## W2ReS5Se, sheet
PBE results
remark: doubtful
work function Φ: 3.76 eV

## SnSi3 [Fmm2], -0.75% biaxial strain in the (010) plane
GFN1-xTB (tight binding) results
remark: without LO-TO splitting
highest-frequency Γ mode without LO–TO splitting: 481 cm^-1

## aluminum nitride (AlN)
PET-OMat-S+D3(BJ) (machine-learned potential) results
formation energy: -1.56 eV atom⁻¹
experimental value: formation enthalpy = -76.5 kcal/mol (298 K)

## KNbS3 [R3m], -0.75% uniaxial strain along [0001]
HSE06@PBE results
calculated E_gap: 1.42 eV

## LaCo₁₀Ga₃ [Fmm2, #42]
PBE results
highest spin moment of any atom: 1.620 μ_B

## Cs₂PdF₆ [Fm-3m, #225]
PBEsol results
volume per atom: 19.9 Å³/atom
experimental value: volume = 20.25 Å³/atom (diffraction)

## Li4RuIrO6 [C2], +2.4% biaxial strain in the (010) plane
PBE results
magnetization M: 0.25 μB/atom

## eta-MgZn₂
TPSS results
remark: doubtful
electronic density of states near the Fermi level (within about 0.4 eV): 0.278 states/eV per atom

## In2AlGaO6 [Cm], +1.5% biaxial strain in the (001) plane
MACE-MPA-0 (machine-learned potential) results
strain energy: 4.486 meV per atom
mean biaxial stress (tension positive): 3.738 GPa

## TiSnS₄ [P-3m1, #164]
PBE+D3(BJ) results
formation energy: -0.93 eV atom⁻¹

## lanthanum vanadite (LaVO₃) [R-3c, #167]
AM05 results
electronic density of states near the Fermi level (within about 0.2 eV): 0.586 states/eV per atom
spin polarization ratio near the Fermi energy: 84.88 %
highest spin moment of any atom: 1.681 μ_B
experimental value: LaVO3 (distorted perovskite, Pnma): ordered moment = 1.3 μB (for V, neutron scattering)

## Y₄AgHg₂In [R-3m, #166]
MACE-MPA-0 (machine-learned potential) results
volume per atom: 25.7 Å³/atom